DFT results

AgGaS2 (space group P3m1), +3% uniaxial strain along [11-20] / DFT-LDA / average volume per atom: 18.0 Å3/atom [experimental value: unstrained AgGaS2 (I-42d): volume 21.30 Å³/atom (diffraction)]
rhombohedral AgRuF6 (space group R-3), uniaxial strain ∥ [0001]: +2.4%, transverse dimensions constant / SCAN (remark: doubtful: the run may have ended in a false, metastable or unconverged electronic or spin state) / magnetization M: 0.06 μ_B/atom
LiScTaCoCu2Al3 (space group Pm), +1.6% biaxial strain in the (001) plane, other dimensions held / DFT (r2SCAN) / density of states N(E) averaged over approximately EF ± 0.2 eV: 0.660 states/eV per atom / strain-induced change in total energy: 5.356 meV atom⁻¹ / average in-plane stress (σxx + σyy)/2 (tensile > 0): 3.379 GPa
monoclinic Co3Mn5B8 (space group Cm) / DFT (r2SCAN) / average volume per atom: 8.1 Å3/atom
rhombohedral Zn3Mg2Se3Te2 (space group R3m) / DFT (PBEsol) / me*: 0.10 m0
Ca4Rh2Au2CN (space group I4/mmm), on the lattice of Sr4Rh2Au2CN / DFT (PBEsol) / bulk elastic modulus: 47 GPa
trigonal SrNaSbCl6 (space group P312) / DFT (PBEsol) / me*: 1.13 m0
monoclinic HgAgLiSiS4 (space group Pc) / SevenNet-l3i5 (machine-learned potential) (remark: without LO-TO splitting) / maximum zone-center phonon frequency (no LO-TO splitting): 492 cm-1
NiRuF6 (space group P312) / PET-OMat-S (machine-learned potential) / Voigt–Reuss–Hill shear modulus: 32.67 GPa / E_VRH: 83.43 GPa / elastic tensor component C11: 92.03 GPa / elastic tensor component C12: 39.24 GPa / elastic tensor component C13: 47.90 GPa / elastic tensor component C33: 111.2 GPa
LaAsO3 (space group R3m) / PBEsol0+SOC / elastic tensor component C33: 35.03 GPa / elastic tensor component C44: 13.91 GPa / νH: 0.388 / vL (polycrystal): 4.055 km s⁻¹ / polycrystalline transverse sound velocity: 1.737 km s⁻¹ / Debye temperature ΘD from the average sound velocity: 216.3 K
cubic AlRuSr2O6 (space group Fm-3m) / MACE-MPA-0 (machine-learned potential) (remark: not the ground state) / bulk elastic modulus: 157 GPa
Pt3Cu4 (space group R3m), +1% biaxial strain in the (0001) plane / DFT (r2SCAN) / average volume per atom: 13.5 Å3/atom
Sr3Ga2O6 (space group I4/mmm) / DFT (r2SCAN) / a: 3.859 Å / lattice parameter c: 20.22 Å / density ρ: 5.494 g/cm^3 / average nearest-neighbor distance ⟨dNN⟩: 2.079 Å
triclinic C3H5NSe2 (space group P-1), using the C3H5NS2 cell parameters / DD-RSH-CAM / computed band gap: 4.04 eV
Sn9Si2C (space group P3m1) / DFT (r2SCAN) / a: 4.321 Å / lattice parameter c: 21.67 Å / density ρ: 5.386 g/cm^3 / average nearest-neighbor distance ⟨dNN⟩: 2.576 Å / shortest C–X distance (X in the first shell): 2.205 Å / maximum first-shell C–neighbour separation r_max: 2.205 Å
tetragonal BiMnRb (space group P4/nmm) / BEEF-vdW / largest local magnetic moment (spin contribution): 4.097 μ_B [experimental value: ordered moment 4.24 μB (for Mn, at 4.2 K, by neutron diffraction, on a powder)]
Ge2Bi2Se5, sheet / DFT (r2SCAN) / me*: 0.13 m0
WNbTe4, 2D form, uniaxial strain of +0.5% in the sheet plane, transverse to the shortest primitive vector / DFT (PBEsol) / computed band gap: 0.00 eV
NaAs3O4Br2 (space group Amm2) / hybrid DFT (HSE06) / ΔHf: -1.00 eV per atom
BeHgGe2P4 (space group Aem2) / B3LYP / computed band gap: 1.68 eV
orthorhombic CaSr2BaS4 (space group Cmmm), biaxially strained by -1% in the (001) plane / PET-OMat-S (machine-learned potential) / strain-induced change in total energy: 1.731 meV atom⁻¹ / average in-plane stress (σxx + σyy)/2 (tensile > 0): -0.999 GPa
monoclinic Cu3Ni2Ru (space group Pm), biaxially strained by +1% in the (010) plane / DFT (r2SCAN) / maximum first-shell Ni–neighbour separation r_max: 2.604 Å / ε⊥ (normal to the (010) plane): -0.684 %
triclinic C2H7N3O2 (space group P-1), under an applied pressure of 1 GPa / r2SCAN+D3(BJ) (remark: doubtful) / mh* (harmonic average over directions): 3.138 m0
RhSn2 (space group Fm-3m) / DFT (r2SCAN) / average volume per atom: 21.4 Å3/atom [experimental value: RhSn2 (I4/mcm): volume 19.37 Å³/atom (diffraction)]
SnTeS4 (space group P-1), +0.5% biaxial strain in the (100) plane / r2SCAN+rVV10 / computed band gap: 1.06 eV
tetragonal Cu2Y2Li (space group P4/mbm), under an applied pressure of 2 GPa / DFT (PBEsol) / average volume per atom: 19.9 Å3/atom
orthorhombic CoMn15 (space group Cmmm), using the V15Co cell parameters / DFT (PBEsol) (remark: doubtful) / magnetization M: 0.38 μ_B/atom
orthorhombic TaGe (space group Immm) / DFT (PBEsol) / density of states N(E) averaged over approximately EF ± 0.2 eV: 0.244 states/eV per atom / average Fermi velocity: 3.871 10⁵ m/s / energy relative to the P213 phase: 96.28 meV atom⁻¹
cubic Al7Ti (space group Fm-3m) / optB88-vdW / ΔHf: -0.15 eV per atom
KAlSiO4 (space group I-4), -1.5% biaxial strain in the (001) plane / hybrid DFT (HSE06) / ε⊥ (normal to the (001) plane): 1.293 %
ScFeC2 (space group P4/nmm) / mBEEF / magnetization M: 0.39 μ_B/atom
orthorhombic RhCo5Mo2 (space group Amm2) / optB86b-vdW / magnetization M: 0.20 μ_B/atom